First-principles data

defect chalcopyrite CdGa$_{2}$Se$_{4}$ [I$\bar{4}$] (in the MnGa$_{2}$Se$_{4}$ lattice) was studied in hybrid DFT (HSE06), where its theoretical smallest direct gap equals 2.419 eV. Experiment gives unstrained CdGa2Se4 (I-4) a smallest direct gap of 2.5 eV (direct, photoconductivity). Within HISS+SOC, BaHOI [P6$_{3}$mc] is found to have a theoretical smallest direct gap of 4.993 eV. BiBr3 [C2/m] (-0.5% biaxial strain in the (001) plane) was studied in optB86b-vdW, where its theoretical smallest direct gap equals 2.663 eV. Within hybrid DFT (HSE06), SrB2Te4 [Cccm] is found to have a theoretical smallest direct gap of 1.053 eV. LiCdAs [R$\bar{3}$m] was studied in hybrid DFT (HSE06), where its theoretical smallest direct gap equals 0.689 eV. Within DFT (r2SCAN), Au4In3GaO8 [P-3m1] is found to have a theoretical smallest direct gap of 1.411 eV. Within GW (G0W0@r²SCAN), YAl2CNO [R-3m] (on the lattice of ScAl2CNO) is found to have a theoretical smallest direct gap of 1.794 eV. Sr2BeP2 [Cmc21] was studied in hybrid DFT (HSE06) (remark: doubtful), where its theoretical smallest direct gap equals 1.293 eV. GaAl$_{2}$N$_{3}$ [I$\bar{4}$m2] (under an applied pressure of 1.5 GPa) was studied in hybrid DFT (HSE06), where its theoretical smallest direct gap equals 4.639 eV. As measured, GaAl2N3 (alloy, P63mc) has a band gap of 4.87 eV (film, optical transmittance and reflectance). Sn$_{3}$Ge$_{2}$Si [P3m1] was studied in hybrid DFT (HSE06) (remark: doubtful), where its theoretical smallest direct gap equals 0.264 eV. Within hybrid DFT (HSE06), ZrSiO$_{4}$ [P4/nbm] is found to have a theoretical smallest direct gap of 5.197 eV. Within evGW0@PBEsol, AgHS [Aem2] (+0.75% biaxial strain in the (100) plane) is found to have a theoretical smallest direct gap of 3.911 eV. Within DFT-LDA, MgTe [R$\bar{3}$m] (-0.5% biaxial strain parallel to (0001)) is found to have a theoretical smallest direct gap of 2.037 eV. In the lab, unstrained MgTe (F-43m) shows a band gap of 3.6 eV. YScO$_{3}$ [R3c] was studied in hybrid DFT (HSE06), where its theoretical smallest direct gap equals 6.262 eV. Within GW (G0W0@HSE06), NbFeSb half-Heusler is found to have a theoretical smallest direct gap of 0.883 eV. Within hybrid DFT (HSE06), PoGa$_{2}$Se$_{4}$ [I4/m] is found to have a theoretical smallest direct gap of 2.619 eV.